First-principles data

crystal; symmetry; system; experiment; method; remark; result
TlAlAs2; P4/mmm; -; -; revPBE; -; electronic density of states near the Fermi level (within about 0.2 eV) 0.412 states/eV per atom
ordered CuTe0.5Se0.5; P-6m2; (0001) biaxial strain, ε = -1%; -; PBE; -; minimum optical phonon frequency ω_min at the Γ point (imaginary modes negative) 83.84 cm⁻¹
ordered In0.5Sc0.5N; R3m; -; -; PBEsol; -; minimum optical phonon frequency ω_min at the Γ point (imaginary modes negative) 106.3 cm⁻¹
LiMnPO4; I-4; -; LiMnPO4 (olivine, Pnma): ordered moment = 4.29 μB (for Mn); r2SCAN0; -; maximum local spin moment 4.589 μB
L12 PdPt3; -; -; -; PBE; -; calculated Eg 0.00 eV
Mn3CoN; R3m; -; -; PBE; -; formation energy from the elements 0.23 eV per atom
α-cristobalite SiO2; P4_12_12; uniaxially strained by +2% along [110]; unstrained SiO2 (phase not stated): band gap = 9.0 eV (300 K); HSE06@PBE; -; calculated Eg 7.27 eV
Ag5CuBi2; Pmm2; -; -; PBE; -; "density 10.32 g/cm3; mean nearest-neighbour distance 2.865 Å; unit-cell parameter a 4.724 Å; lattice constant b 5.906 Å; c 5.885 Å; average of the 12 shortest interatomic distances from the Bi site 3.163 Å"
Sc3TaO7; C222_1; (001) biaxial strain, ε = -1%; -; PBE; -; atomic volume 11.8 Å^3/atom
SrCaSn2O6; Fm-3m; -; -; LDA; -; conduction-band effective mass 0.21 m0
AsMnSe3; C2/m; -; -; HSE06; -; magnetic moment per atom 0.00 Bohr magnetons per atom
SnSiN2O; Cc; -; -; PBE; doubtful; orientationally averaged effective hole mass (harmonic average) 3.616 m0
cubic CaTiO3; -; -; -; PBE; -; conduction-band effective mass 0.57 m0
Ga3PAs2; Imm2; -; -; PBE; -; atomic volume 23.2 Å^3/atom
NiRu2; I4/mmm; -; -; PBEsol; without LO-TO splitting; highest-frequency Γ mode without LO–TO splitting 257 cm⁻¹
Ti2Se2STe; P3m1; under 4 GPa; -; r2SCAN+rVV10; -; DOS at EF 0.484 states/eV per atom